low-temperature monoclinic BaBiO3 (P21/c): calculated and measured properties

### Volume
| source | value | notes |
|---|---|---|
| expt. | 16.36 Å³/atom | diffraction |
| PBEsol | 16.39 Å³/atom | calculated |
| HSE06 | 16.43 Å³/atom | calculated |
| PET-OMAD-S (machine-learned potential) | 16.43 Å³/atom | calculated |
| MACE-MPA-0 (machine-learned potential) | 17.19 Å³/atom | calculated |
| r2SCAN+U | 16.57 Å³/atom | calculated |
| r²SCAN | 16.57 Å³/atom | calculated |